tetragonal GaFePt2 in No. 139 was studied in r²SCAN, where its max. atomic moment equals 3.23 μ_B, its μ_0M equals 0.71 T, its abs(P(E_F)) equals 35 % and its energy of the lowest non-ferromagnetic order relative to the ferromagnetic state equals 33 meV per magnetic atom.

tetragonal CuN2O6 in No. 92 was studied in r²SCAN+U+rVV10 (remark: the magnetic order is undecided), where its max. atomic moment equals 0.70 μ_B, its μ_0M equals 0.11 T and its energy of the lowest non-ferromagnetic order relative to the ferromagnetic state equals 0.0 meV per magnetic atom.

Within r²SCAN, tetragonal BiGdO3 in No. 84 (remark: the magnetic order is undecided) is found to have a max. atomic moment of 6.87 μ_B, a μ_0M of 0.00 T and an energy of the lowest non-ferromagnetic order relative to the ferromagnetic state of -2 meV per magnetic atom.

Within r²SCAN, monoclinic SnCoFe in No. 11 is found to have a max. atomic moment of 3.01 μ_B, a μ_0M of 1.07 T, an abs(P(E_F)) of 50 % and an energy of the lowest non-ferromagnetic order relative to the ferromagnetic state of 6.2 meV per magnetic atom. Experiment gives SnCoFe (P63/mmc) a saturation moment per atom of 0.98 μB (polycrystal, 5 K, SQUID magnetometry).

Within r²SCAN+rVV10, tetragonal Cd12Hg2CuGdS16 in No. 121 (remark: the magnetic order is undecided) is found to have a max. atomic moment of 6.97 μ_B, a μ_0M of 0.10 T and an energy of the lowest non-ferromagnetic order relative to the ferromagnetic state of -1 meV per magnetic atom.

rhombohedral TiPdO3 in No. 148 was studied in r²SCAN+U, where its max. atomic moment equals 1.24 μ_B, its μ_0M equals 0.00 T and its energy of the lowest non-ferromagnetic order relative to the ferromagnetic state equals -20 meV per magnetic atom.

orthorhombic VCr2BO6 in No. 62 was studied in r²SCAN, where its max. atomic moment equals 2.38 μ_B, its μ_0M equals 0.00 T and its energy of the lowest non-ferromagnetic order relative to the ferromagnetic state equals -3 meV per magnetic atom.

triclinic NiCaP2O7 in No. 2 was studied in r²SCAN+U, where its max. atomic moment equals 1.75 μ_B, its μ_0M equals 0.00 T and its energy of the lowest non-ferromagnetic order relative to the ferromagnetic state equals -2 meV per magnetic atom.

Within r²SCAN, cubic PtCo3Fe4 in No. 229 is found to have a max. atomic moment of 3.16 μ_B, a μ_0M of 2.20 T, an abs(P(E_F)) of 65 % and an energy of the lowest non-ferromagnetic order relative to the ferromagnetic state of 170.3 meV per magnetic atom.

orthorhombic AlNi7P in No. 47 was studied in r²SCAN (remark: the magnetic order is undecided), where its max. atomic moment equals 0.36 μ_B, its μ_0M equals 0.00 T, its abs(P(E_F)) equals 0.00 % and its energy of the lowest non-ferromagnetic order relative to the ferromagnetic state equals -0.7 meV per magnetic atom.

Within r²SCAN, tetragonal CoLaN2 in No. 122 is found to have a max. atomic moment of 1.46 μ_B, a μ_0M of 0.00 T, an abs(P(E_F)) of 0.00 % and an energy of the lowest non-ferromagnetic order relative to the ferromagnetic state of -134 meV per magnetic atom.

Within r²SCAN, triclinic TcY6SrSi8O28 in No. 1 (remark: the magnetic order is undecided) is found to have a max. atomic moment of 1.74 μ_B, a μ_0M of 0.06 T and an energy of the lowest non-ferromagnetic order relative to the ferromagnetic state of -0.3 meV per magnetic atom.

Within r²SCAN, tetragonal CuFe3Mn4As4 in No. 111 is found to have a max. atomic moment of 3.85 μ_B, a μ_0M of 0.54 T, an abs(P(E_F)) of 46 % and an energy of the lowest non-ferromagnetic order relative to the ferromagnetic state of -124 meV per magnetic atom.

Within r²SCAN+U, orthorhombic MnLiPO4 in No. 63 is found to have a max. atomic moment of 4.25 μ_B, a μ_0M of 0.00 T and an energy of the lowest non-ferromagnetic order relative to the ferromagnetic state of -15 meV per magnetic atom. In experiments on MnLiPO4 (olivine, Pnma), the ordered moment is 5.2 μB (for Mn, neutron diffraction).

Within r²SCAN, rhombohedral ZnTi2Sb3 in No. 160 is found to have a max. atomic moment of 0.45 μ_B, a μ_0M of 0.00 T, an abs(P(E_F)) of 0.00 % and an energy of the lowest non-ferromagnetic order relative to the ferromagnetic state of -7 meV per magnetic atom.

Mn3Hf(SeO3)8 in P-1 was studied in HSE (remark: the magnetic order is undecided), where its max. atomic moment equals 2.61 μ_B, its μ_0M equals 0.00 T and its energy of the lowest non-ferromagnetic order relative to the ferromagnetic state equals 0.0 meV per magnetic atom.

tetragonal MnTa4Si2P in No. 140 was studied in r²SCAN, where its max. atomic moment equals 2.51 μ_B, its μ_0M equals 0.00 T, its abs(P(E_F)) equals 0.00 % and its energy of the lowest non-ferromagnetic order relative to the ferromagnetic state equals -47.7 meV per magnetic atom.

Within HSE, CuMn14S14At in I-4 is found to have a max. atomic moment of 4.31 μ_B, a μ_0M of 0.00 T and an energy of the lowest non-ferromagnetic order relative to the ferromagnetic state of -107 meV per magnetic atom.

Ti2Co in I4/mmm was studied in r²SCAN, where its max. atomic moment equals 1.27 μ_B, its μ_0M equals 0.15 T, its abs(P(E_F)) equals 5 % and its energy of the lowest non-ferromagnetic order relative to the ferromagnetic state equals 25 meV per magnetic atom.

Within r²SCAN, tetragonal PdNi2Co in No. 123 is found to have a max. atomic moment of 2.16 μ_B, a μ_0M of 0.96 T, an abs(P(E_F)) of 78 % and an energy of the lowest non-ferromagnetic order relative to the ferromagnetic state of 73 meV per magnetic atom.

HfTi2Ga in P-3m1 was studied in r²SCAN, where its max. atomic moment equals 0.53 μ_B, its μ_0M equals 0.00 T and its abs(P(E_F)) equals 0.00 %.

In3Se4S in R-3m was studied in r²SCAN+rVV10 (remark: the magnetic order is undecided), where its max. atomic moment equals 0.31 μ_B, its μ_0M equals 0.00 T, its abs(P(E_F)) equals 0.00 % and its energy of the lowest non-ferromagnetic order relative to the ferromagnetic state equals -1 meV per magnetic atom.

Within r²SCAN, Er2AgO4 in Cmce (remark: 4f moments left out) is found to have a max. atomic moment of 0.20 μ_B, a μ_0M of 0.00 T and an energy of the lowest non-ferromagnetic order relative to the ferromagnetic state of -12 meV per magnetic atom.

tetragonal Cd4Nd4Ba4OF in No. 82 was studied in r²SCAN+rVV10 (remark: 4f moments left out; the magnetic order is undecided), where its max. atomic moment equals 0.06 μ_B, its μ_0M equals 0.04 T and its abs(P(E_F)) equals 9 %.